MACE-MPA-0 (machine-learned potential) gives TiNb5Fe4Pd2 (I4/mmm) a volume of 15.0 Å³ per atom.
PBEsol gives Hf3MoN4 (I4/mmm) a volume of 11.0 Å³ per atom.
r²SCAN+D3(BJ) predicts that Sc3Al2GaN6 (P3m1) has a volume of 12.4 Å³ per atom.
HSEsol predicts that PtNi5 (P-6m2) (+0.75% biaxial strain in the (0001) plane) (remark: doubtful) has a volume of 12.0 Å³ per atom.
AM05 predicts that kesterite-type copper zinc tin sulfide has a volume of 19.9 Å³ per atom. In the lab, it shows a volume of 20.02 Å³/atom (293 K, diffraction).
r²SCAN+D3(BJ) gives TaMoS3Te (P3m1) a volume of 20.3 Å³ per atom.
r2SCAN gives Ca2GaSbO6 (I4/m) a volume of 11.5 Å³ per atom.
EAM (force field) gives L10 AuCu (P4/mmm) a volume of 14.4 Å³ per atom. Experimentally, AuCu (P4/mmm) has a volume of 14.39 Å³/atom (diffraction).
PBEsol predicts that Pt3Cu (I4/mmm) has a volume of 14.2 Å³ per atom.
r²SCAN+D3(BJ)-ATM+SOC gives RuO4 (C2/c) a volume of 14.9 Å³ per atom.
mBEEF predicts that Nb3Co (Fm-3m) has a volume of 15.5 Å³ per atom.
rSCAN gives B2Al3P2As3 (R3m) a volume of 18.2 Å³ per atom.